Simulation summary

* trigonal Mo3IrPtAl3 (P3), P3 atomic arrangement with 50% mixed pairs: DFT-PBEsol density of states within about 0.4 eV of the Fermi level 0.808 states/eV per atom, energy relative to the R3 order -4.279 meV/atom
* trigonal SrMgZnF6 (P312), under biaxial strain of +1% in the (0001) plane, other dimensions fixed: DSH calculated smallest direct gap 11.88 eV
* β-Ge3N4 (P63/m), +1.2% shear strain between [1-100] and [11-20]: DFT-PBEsol mean electron effective mass 0.24 m_e
* tetragonal SrAg2S2 (I41/amd): DFT-PBEsol calculated band gap 1.88 eV
* triclinic C7H3ClN2O2 (P-1), at a pressure of 1.5 GPa: r2SCAN+D3(BJ) longest distance from N to its first shell of neighbours 1.223 Å, change in volume -9.118 %
* TaCu2 (Fd-3m): BLYP (remark: doubtful: it includes the strain energy of another functional's geometry) formation energy 0.21 eV/atom
* monoclinic Fe3Ag5CoNi (Pm): PET-OMat-S (machine-learned potential) (remark: without LO-TO splitting) highest zone-center phonon frequency 215 cm-1
* orthorhombic LuCuO3 (Pbcm): DFT (r2SCAN) volume 11.6 Å³/atom
* trigonal MgBAsO5 (P3121): DFT (r2SCAN) volume 10.3 Å³/atom
* trigonal AlHBrI (P-3m1): HSE06+D3(BJ) calculated smallest direct gap 2.178 eV
* monoclinic Rb2SrSn2S4 (C2/m), -1% (001) biaxial strain: DFT (r2SCAN) (remark: doubtful) hole mass (harmonic mean over directions) 0.672 m_e
* Y3Co2Zn (P4/mmm): PET-OMat-S (machine-learned potential) bulk modulus 69 GPa
* monoclinic CoCu6Al7 (P2/m), -0.75% (001) biaxial strain: hybrid DFT (HSE06) volume 12.8 Å³/atom
* NiAg2Mn2O6 (R3), at 6 GPa: rMS-RPBEl net magnetic moment 0.18 μB/atom
* orthorhombic Co3Ni3GeSi5 (Pmm2): PBEsol+DMFT largest lasting moment of a d shell in the paramagnet 0.311 μB, largest instantaneous moment of a d shell 1.359 μB, mass enhancement of the quasiparticles 1.560
* tetragonal BaLaFeRuO6 (P-421m): hybrid DFT (HSE06) calculated band gap 0.00 eV
* 87R-SiC (R3m), -2.4% biaxial strain in the (11-20) plane: PET-OMat-S+D3(BJ) (machine-learned potential) energy relative to the unstrained cell 21.08 meV/atom, mean in-plane stress, positive in tension -13.93 GPa
* RbEuSe2 (R-3m): SevenNet-0 (machine-learned potential) elastic constant C44 14.43 GPa, Poisson's ratio (Hill average) 0.312, longitudinal speed of sound in a polycrystal 2.991 km/s, transverse speed of sound in a polycrystal 1.564 km/s, elastic Debye temperature 161.9 K
* CdZn5Se4Te2 (P31m), -1.6% biaxial strain in the (0001) plane: hybrid DFT (HSE06) calculated smallest direct gap 1.900 eV, energy relative to the unstrained cell 5.101 meV/atom, mean in-plane stress, positive in tension -1.870 GPa
* CoSn (Pm-3m), on the lattice of CoAl: DFT-PBEsol (remark: doubtful) largest spin moment on one atom 0.000 μB
* rhombohedral LaCo12B6 (R-3m): DFT-PBEsol lattice constant a 9.342 Å, lattice constant c 7.352 Å, density 8.166 g/cm³, mean distance to the nearest neighbour 2.090 Å; vs measured: a = 9.53, c = 7.498 Å (SrNi12B6 type, 300 K)
* rhombohedral Se (R-3), at a pressure of 3 GPa: HSE06+D3 (remark: doubtful: two programs disagree under rev-vdW-DF2) calculated smallest direct gap 2.067 eV; vs measured: Se (P3221) at ambient pressure: smallest direct gap = 1.95 eV (at an unstated temperature)
* K2BaIrO5 (Immm), at 4 GPa: CHGNet 0.3.0 (machine-learned potential) volume 15.7 Å³/atom
* trigonal Sb2Se3 (P-3m1): rev-vdW-DF2 elastic constant C44 9.62 GPa, Poisson's ratio (Hill average) 0.298